At the r2SCAN+rVV10 level, NdPd₂Sn (space group Pnma) (spin-unpolarized) shows an atomic volume of 20 Å³/atom.

At the r2SCAN level, NbO₄Pd (space group Pnna) shows an atomic volume of 13 Å³/atom.

According to r2SCAN+U, MgFeHfVO6 (space group R3) has an atomic volume of 11 Å³/atom.

At the r2SCAN level, Ge₆In₆Li₆Sr (space group R3̄m) (spin-unpolarized) shows an atomic volume of 22 Å³/atom.

According to r2SCAN, Ca3SiSe5 (space group C2) has an atomic volume of 28 Å³/atom.

According to r2SCAN, FePd2Ga7 (space group I4/mmm) has an atomic volume of 17 Å³/atom.

According to r2SCAN+U, MgO₆Si₂V (space group C2/c) has an atomic volume of 10 Å³/atom.

According to r2SCAN, BaMnSb₂ (space group I4/mmm) has an atomic volume of 31 Å³/atom. As measured, it has a volume of 31.22 Å³/atom (diffraction).

According to r2SCAN+rVV10, CoMgTe₃ (space group Pmn2₁) has an atomic volume of 24 Å³/atom.

At the r2SCAN level, Cu2IrO4 (space group P-1) shows an atomic volume of 10 Å³/atom.

At the r2SCAN+rVV10 level, Bi₂O₇W (space group P1̄) shows an atomic volume of 14 Å³/atom.

According to r2SCAN+U, O₇Si₂Ti₂ (space group P2₁/c) has an atomic volume of 11 Å³/atom.